Simulation summary

| compound | space group | system | functional | remark | result | experimental value |
|---|---|---|---|---|---|---|
| AgSn4 | P-6m2 | - | GGA-PBEsol | doubtful | density of electronic states g(E) within roughly 0.2 eV on either side of the Fermi level 0.398 states/eV per atom | - |
| Mo1 S4 W1 | - | two-dimensional structure, strained +0.5% along both in-plane axes | Stillinger-Weber (force field) | without LO-TO splitting | highest Γ-point phonon frequency 498 1/cm | - |
| Pd2In3 | P-3m1 | - | LDA | doubtful: it includes the strain energy of another functional's geometry | formation energy per atom -0.44 eV atom⁻¹ | formation enthalpy = -285 kJ/mol (300 K, high-temperature direct drop calorimetry) |
| SrAu4CTe | R3m | - | PET-MAD-S 1.6 (machine-learned potential) | - | formation energy per atom 0.22 eV atom⁻¹ | - |
| tetragonal Mo1 O6 W1 | P4mm, #99 | (110) biaxial strain, ε = +2.4% | GGA-PBEsol | - | V/N 14.6 Å3/atom | - |
| tetragonal Ag1 Si2 | I4/mcm, #140 | - | GGA-PBEsol | - | V/N 16.5 Å3/atom | - |
| trigonal Cd1 Se2 Zn1 | P3m1, #156 | - | LDA | - | computed minimum direct energy gap 0.587 eV | Cd1 Se2 Zn1 (alloy, F-43m): band gap = 2.1 eV (experimental value quoted from Adachi's 2009 compilation) |
| trigonal Mo2 S3 Se1 | P3m1, #156 | (0001) biaxial strain, ε = -3% | GGA-PBEsol | - | computed minimum direct energy gap 1.565 eV | - |
| tetragonal O6 Pb2 Sn1 Zr1 | P4mm, #99 | - | HSE06 | - | computed E$_g$ 3.47 eV | - |
| monoclinic Co2 Ni1 Ru1 Si8 | C2/m, #12 | (100) biaxial strain, ε = -1% | r²SCAN | - | computed E$_g$ 0.00 eV | - |
| monoclinic O8 Si1 Ti3 | P2/m, #10 | (001) plane strained biaxially by -3.6%, remaining dimensions unchanged | LAK | - | m$_h$* (harmonic average over directions) 3.200 m_0 | - |
| monoclinic C2 Si5 Sn1 | Cm, #8 | (001) biaxial strain, ε = -1.5% | r²SCAN | - | density of electronic states g(E) within roughly 0.2 eV on either side of the Fermi level 0.064 states/eV per atom; energy relative to the unstrained structure 5.984 meV/atom; average in-plane stress (σ$_{xx}$ + σ$_{yy}$)/2 (tensile > 0) -3.877 GPa | - |
| Br1 Ge2 P1 | - | two-dimensional structure, +1.2% uniaxial strain along the shortest lattice vector | LDA | - | effective mass of electrons 0.17 m_0 | - |
| cubic Hf1 Ti1 | Pm$\bar{3}$m, #221 | - | TPSS | doubtful: it includes the strain energy of another functional's geometry | energy relative to the C2 phase 113.3 meV/atom | - |
| spinel copper thiochromite | - | relaxed from Fd-3m | LDA | - | density of electronic states g(E) within roughly 0.4 eV on either side of the Fermi level 0.464 states/eV per atom; spin polarization near the Fermi level 76.91 %; largest local spin magnetic moment μ$_{spin}$ 2.638 Bohr magnetons | - |
| orthorhombic Mo1 N2 W1 | Pmm2, #25 | +6.75% shear deformation between [010] and [100] | AM05 | - | density of electronic states g(E) within roughly 0.2 eV on either side of the Fermi level 0.528 states/eV per atom; avg. Fermi velocity v$_F$ 5.229 10⁵ m/s; energy relative to the unstrained structure 19.28 meV/atom; shear component of the stress tensor 8.783 GPa | - |
| MnP-type palladium monogermanide | Pnma, #62 | - | r²SCAN | doubtful: it includes the strain energy of another functional's geometry | formation energy per atom -0.43 eV atom⁻¹ | - |
| orthorhombic Na1 O6 Sc1 Se2 | Pnma, #62 | - | r²SCAN | doubtful | effective mass of electrons 3.66 m_0 | - |
| cubic Mg$_2$Sn (magnesium stannide) | Fm$\bar{3}$m, #225 | lattice fixed to that of Mg$_2$Ge | GGA-PBEsol | - | compression modulus 85 GPa | - |
| orthorhombic Nb1 P2 Ta1 | Pmm2, #25 | under uniaxial strain of -1% in the [100] direction | LDA | - | V/N 15.3 Å3/atom | - |
| cubic O6 Ru2 Sr1 Zr1 | Fm$\bar{3}$m, #225 | - | GGA-PBEsol | - | theoretical density 6.838 g/cm³; average nearest-neighbor distance 2.095 Å; a-axis lattice constant 7.738 Å; mean distance between the zirconium site and the 12 closest atoms 2.736 Å | - |
| tetragonal Ta1 Te8 W1 | P422, #89 | - | PBE+D3(BJ) | - | V/N 28.2 Å3/atom | - |
| NaBiO3 | R3c | started as R3c | LDA | - | V/N 13.0 Å3/atom | NaBiO3 (R-3): volume = 14.31 Å³/atom (diffraction) |
| orthorhombic Ta$_2$O$_5$ (tantalum pentoxide) | Cmmm, #65 | (010) biaxial strain, ε = -1.5% | PET-MAD-S 1.6 (machine-learned potential) | - | V/N 13.5 Å3/atom | unstrained Ta2O5 (Pmmm): volume = 12.73 Å³/atom (diffraction) |
| tetragonal Al1 Ga1 P2 | P$\bar{4}$m2, #115 | - | PET-MAD-S 1.6 (machine-learned potential) | - | compression modulus 79 GPa | - |
| spinel mercury chromium sulfide | - | +1.5% strain along the [001] axis, no transverse cell relaxation | GGA-PBE | - | net magnetization 0.86 μB/atom | unstrained HgCr2S4 (spinel, Fd-3m): saturation moment per atom = 0.78 μB (in a saturating field, metamagnetic, spiral order in zero field) |
| W3Mo5 | Cmm2 | +3.6% uniaxial strain along [100] | EAM (force field) | - | V/N 16.0 Å3/atom | - |
| monoclinic Ba1 Bi2 Ca1 Sb2 | Cm, #8 | - | r2SCAN+D3(BJ) | - | computed E$_g$ 0.00 eV | - |
| orthorhombic InI (indium(I) iodide) | Cmcm, #63 | at 1.5 GPa | r²SCAN | - | melting point 649.3 K | InI (Cmcm) at ambient pressure: melting point = 638 K |
| α-Ga2O3 | R-3c | +1.2% biaxial strain in the (0001) plane | r²SCAN | - | relative change in the (0001) interplanar spacing -0.876 % | - |
| tetragonal As1 B2 P1 | P$\bar{4}$m2, #115 | - | r²SCAN | - | V/N 12.6 Å3/atom | - |
| α-Sn2P2O7 | P21/c | - | PBE0@PBE | - | computed minimum direct energy gap 5.074 eV | - |